DFT results

formula  space group  case  functional  remark  result  measured
rock-salt SrS  Fm-3m  at 4 GPa  HSE06  -  theoretical lowest direct bandgap 3.777 eV  SrS (NaCl structure, Fm-3m) at ambient pressure: smallest direct gap = 4.83 eV (2 K, at X)
rock-salt ScN  Fm-3m  -  PBEsol  -  ν_H 0.190; longitudinal wave velocity of the polycrystalline aggregate 9.971 km s⁻¹; transverse sound velocity v_t of the polycrystalline aggregate 6.167 km s⁻¹; elastic-constant Debye temperature T_D 906.7 K  Debye temperature = 721 K
face-centered cubic Au  -  pressure: 4.5 GPa  PET-OMAD-S (machine-learned potential)  -  compression modulus 187 GPa  Au (fcc, Fm-3m) at ambient pressure: bulk modulus = 180 GPa
ordered Ga₀.₅Al₀.₅N  R-3m, No. 166  -  PET-MAD-S 1.6 (machine-learned potential)  -  κ_l,avg (300 K) 11.59 W/m·K; lattice thermal conductivity perpendicular to the c axis at room temperature 12.79 W/m·K; lattice thermal conductivity κ_L along c at room temperature 9.186 W/m·K; κ_l,avg (300 K, no isotope scattering) 11.64 W/m·K  -
L12 PtAu₃  -  -  PBEsol  -  compression modulus 199 GPa  -
Ba2 Cl1 F3  Pn-3m, No. 224  -  LDA  doubtful: the cell and its end members may not have kept one structure  enthalpy of mixing ΔH_mix from the Fm-3m end members BaF₂ and BaCl₂ 194.8 meV atom⁻¹  -
N2 Si1 Zn1  R3m, No. 160  +1.5% isotropic strain within the (11-20) plane  PBEsol on HSE06 bands+SOC  -  isotropic average of the electron mobility at room temperature 707.6 cm²/(V s); average in-plane electron mobility at room temperature (strain plane) 652.5 cm²/(V s); electron mobility perpendicular to the strained plane at room temperature 817.6 cm²/(V s); hole mobility μ_h at room temperature (averaged over directions) 59.70 cm²/(V s); in-plane averaged hole mobility μ_h (strained plane, T = 300 K) 22.77 cm²/(V s); μ_h,⊥ (⊥ to strained plane, T = 300 K) 133.6 cm²/(V s)  -
rhombohedral Sb  R-3m  +2% biaxial strain in the (10-10) plane  PBEsol  doubtful  ρ(300 K) 31 μΩ·cm  unstrained Sb (gray metallic, rhombohedral, R-3m): resistivity = 39 μΩ cm (273 K)
B3 N4 Sc1  P-43m, No. 215  -  PBE  -  electron effective mass 0.51 m_0  -
CaF2-type PtAl₂  -  +3% isotropic strain within the (110) plane  PBEsol  -  ρ(300 K) 8 μΩ·cm  -
ordered Mg₀.₂₅Zn₀.₇₅O  Cm, No. 8  -  PBE  -  enthalpy of mixing ΔH_mix from the P63mc end members ZnO and MgO -4.661 meV atom⁻¹  -
Al3 Ir1 Ni1 Pt1  P4mm, No. 99  -  PBE  -  heat of formation -0.8 eV/atom  -
Ca1 Pd2 Si2  I4/mmm, No. 139  keeping the CaNi₂Si₂ lattice  PBE  -  density of states N(E) averaged over approximately E_F ± 0.2 eV 0.530 states/eV per atom  -
Al1 Ga1 N3 Sc1  P3m1, No. 156  -  LAK  -  electron effective mass 0.53 m_0  -
L12 Pt3In  Pm-3m  -1.5% biaxial strain in the (001) plane  PBEsol  -  ρ(300 K) 20 μΩ·cm  -
Mo1 N1 Ti1  I4₁md, No. 109  -  PET-OMat-S (machine-learned potential)  -  frequency of the lowest Γ-point optical mode (negative values denote imaginary frequencies) 121.3 cm-1  -
defect chalcopyrite HgGa₂S₄  I-4, No. 82  -  PBEsol  -  Voigt–Reuss–Hill shear modulus 22.89 GPa; modulus of elasticity (Hill average) 57.94 GPa; stiffness matrix element C11 59.28 GPa; stiffness matrix element C12 27.56 GPa; stiffness matrix element C13 34.24 GPa; stiffness matrix element C33 60.79 GPa  -
AlB2-type VB₂  -  +1.5% strain applied along the [11-20] axis  PBEsol  -  ρ(300 K) 8 μΩ·cm  unstrained VB2 (P6/mmm): resistivity = 13 μΩ cm (295 K, handbook value)
Heusler ZrCu2Al  Fm-3m  -  SevenNet-l3i5 (machine-learned potential)  -  volume per atom 15 Å3/atom  -
delafossite AgInO₂  -  pressure: 10 GPa  PBEsol  -  volume change -7.005 %  -
fcc Cu  -  +1% strain applied along the [111] axis  PBEsol  -  basal-plane ρλ 6.532 10⁻¹⁶ Ω m²; ρ_0 × λ (∥ c) 6.570 10⁻¹⁶ Ω m²; strain energy per atom 0.688 meV atom⁻¹; uniaxial stress (tension positive) 2.066 GPa  -
Cd2ZnSe3  I-4m2  -  PET-OMAD-S (machine-learned potential)  without LO-TO splitting  maximum zone-center phonon frequency (no LO-TO splitting) 205 cm-1  -
Fe1 Re1 Ti2  P4/mmm, No. 123  -  PBEsol  -  density of states N(E) averaged over approximately E_F ± 0.4 eV 0.688 states/eV per atom; Voigt–Reuss–Hill shear modulus 101.2 GPa; modulus of elasticity (Hill average) 263.8 GPa; maximum zone-centre vibrational frequency of the computational cell 340.1 cm-1; enthalpy of mixing ΔH_mix from the Pm-3m end members TiRe and TiFe 41.91 meV atom⁻¹; ν_H 0.304  -
Al1 Cu1  P2₁3, No. 198  -  PBEsol  -  frequency of the lowest Γ-point optical mode (negative values denote imaginary frequencies) 80.71 cm-1  -